Calculated properties

PET-MAD-S 1.6 (machine-learned potential) predicts that μ-Nb7Co6 (-1% uniaxial strain along [0001]) has an average volume per atom of 14.2 Å³/atom.

PET-MAD-S 1.6+D3(BJ) (machine-learned potential) gives ZrTi3O8 [P-4m2] (+2.4% biaxial strain in the (001) plane) an average volume per atom of 12.2 Å³/atom.

PET-MAD-S 1.6 (machine-learned potential) gives InGa2AlAs4 [R3m] an average volume per atom of 24.2 Å³/atom.

PBEsol predicts that Si4CGe3 [Amm2] has an average volume per atom of 18.3 Å³/atom.

PBEsol predicts that LiIn3 [Pm-3m] has an average volume per atom of 22.4 Å³/atom.

PET-OMAD-S+D3(BJ) (machine-learned potential) gives stannite Cu2ZnSnSe4 an average volume per atom of 21.9 Å³/atom. In the lab, it shows a volume of 22.93 Å³/atom (diffraction).

LDA predicts that TiNbV2N4 [P3m1] has an average volume per atom of 10.6 Å³/atom.

LDA gives stannite Cu2CdSnSe4 (+1% biaxial strain in the (001) plane) an average volume per atom of 23.6 Å³/atom. In the lab, unstrained Cu2CdSnSe4 (I-42m) shows a volume of 24.26 Å³/atom (diffraction).

PET-OMAD-S (machine-learned potential) gives LaSnAlTiO6 [F-43m] (-1.2% uniaxial strain along [001]) an average volume per atom of 11.3 Å³/atom.

PBE+U gives Ca2CdCo3O6 [Fmmm] an average volume per atom of 13.5 Å³/atom.

MACE-MPA-0 (machine-learned potential) predicts that rhombohedral Sb [R-3m] (+1% biaxial strain in the (0001) plane) has an average volume per atom of 32.6 Å³/atom. In experiments on unstrained Sb (R-3m), the volume is 30.20 Å³/atom (diffraction).

PBEsol predicts that Pb2Hg3SeTe4 [Imm2] has an average volume per atom of 34.9 Å³/atom.

PW91 predicts that HgZnTe2 [R3m] has an average volume per atom of 33.0 Å³/atom.

r2SCAN gives KIn2Cl3 [Immm] an average volume per atom of 32.1 Å³/atom.

PET-OMat-S (machine-learned potential) predicts that VNb2TaO8 [Cmm2] (-1% biaxial strain in the (001) plane) has an average volume per atom of 12.0 Å³/atom.

PBE predicts that HfMoN2 [P-6m2] (+1% biaxial strain in the (0001) plane) has an average volume per atom of 11.0 Å³/atom.

SevenNet-0 (machine-learned potential) gives Ga2AsBi [P3m1] an average volume per atom of 28.2 Å³/atom.

LDA gives Zn5S4Te [I-4m2] (-3% biaxial strain in the (001) plane) an average volume per atom of 19.7 Å³/atom.

PET-OMAD-S+D3(BJ) (machine-learned potential) gives ZnIn2Se4 [C2] an average volume per atom of 25.1 Å³/atom. As measured, ZnIn2Se4 (I-4) has a volume of 26.60 Å³/atom (diffraction).

r2SCAN gives Nb2WCN2 [Pm] an average volume per atom of 11.4 Å³/atom.

PBE gives MnS [P63/mmc] (at 15 GPa) an average volume per atom of 12.2 Å³/atom. When MnS (F-43m) at ambient pressure is measured, the volume is 21.95 Å³/atom (diffraction).

PBEsol gives LaBiAl2O6 [P4/mmm] an average volume per atom of 10.7 Å³/atom.

r2SCAN gives WMo3C4 [Pmm2] (+2.4% biaxial strain in the (001) plane) an average volume per atom of 10.8 Å³/atom.

PBE gives WMo2Si6 [C222] an average volume per atom of 13.7 Å³/atom.